At the TASK level, Si7C(1 0 0) (space group I-42m, no. 121) (10.3 Å film) shows a valence band maximum below the vacuum level of 4.8 eV. According to SOGGA, scandium tin silicide (Sc6Sn2Si) (space group P31m, no. 157) has an electronic DOS in a window of about ±0.4 eV centered on the Fermi energy of 1.303 states/eV per atom. At the DFT-HSE06 level, neutral antisite La on the Ag sublattice in La3Pd2Ag intermetallic (space group R-3c, no. 167) (24-atom cell, from the pure elements) (remark: doubtful: it includes the strain energy of another functional's geometry) shows a defect formation energy of 1.1 eV. At the BEEF-vdW level, a (1 0 1) slab of La5Ag4Cu intermetallic (space group P4/mmm, no. 123) (14.5 Å film) shows an electronic DOS in a window of about ±0.2 eV centered on the Fermi energy of 1.128 states/eV per atom. At the DFT-r2SCAN level, lithium cobalt chromium oxide (Li2CoCrO4) (space group P2/m, no. 10) shows a calculated HOMO-LUMO gap of 0.000 eV. At the DFT-PBEsol level, gold indium antimonide (Au6InSb) (space group Pmm2, no. 25) shows an electronic DOS in a window of about ±0.4 eV centered on the Fermi energy of 0.283 states/eV per atom. At the DFT-HSE06 level, a (1 0 0) slab of TiRhPtZn intermetallic (space group I-4m2, no. 119) (4.0 Å film) shows an electronic DOS in a window of about ±0.2 eV centered on the Fermi energy of 0.521 states/eV per atom. According to DFT-HSE06, a (0 1 0) slab of Sc6NiGa5 intermetallic (space group Cmmm, no. 65) (13.9 Å film) has an electronic DOS in a window of about ±0.2 eV centered on the Fermi energy of 0.363 states/eV per atom. At the DFT-HSE06 level, cadmium magnesium zinc sulfide (Cd4MgZnS6) (space group P1, no. 1) shows a calculated band gap of 2.6 eV. At the TM level, Ru on the vanadium site in L10 VRh (1 in 16) (remark: doubtful: it includes the strain energy of another functional's geometry) shows a ΔE_sub of 0.2 eV. According to DFT-PBEsol, Sr2Y2Cu2SeSTe4 (space group Amm2, no. 38) has an E_f of -1.4 eV per atom. According to HISS, VMo3 (space group Fm-3m) has a calculated band gap of 0.0 eV. According to Stillinger-Weber (force field), Hg2Zn4S2Te3Se (space group Cm, no. 8) has a transverse elastic wave velocity in the polycrystal of 2.016 km/s and a θD from elastic constants of 227.4 K. At the DFT-r2SCAN level, SrMg2Zn2 intermetallic (space group I4/mmm, no. 139) shows an electronic DOS in a window of about ±0.4 eV centered on the Fermi energy of 0.564 states/eV per atom. At the HISS+SOC level, a (10-10) slab of lanthanum scandium nickel phosphide (LaScNiP2) (space group P6_3mc, no. 186) (13.8 Å film) shows a calculated band gap of 0.0 eV. At the HISS level, cesium sodium iron chloride double perovskite (space group Fm-3m, no. 225) shows a largest local spin magnetic moment μ_spin of 4.262 μB. As measured, Cs2NaFeCl6 (Fm-3m) has an ordered moment of 3.4 μB (for Fe, 1.5 K, neutron powder diffraction).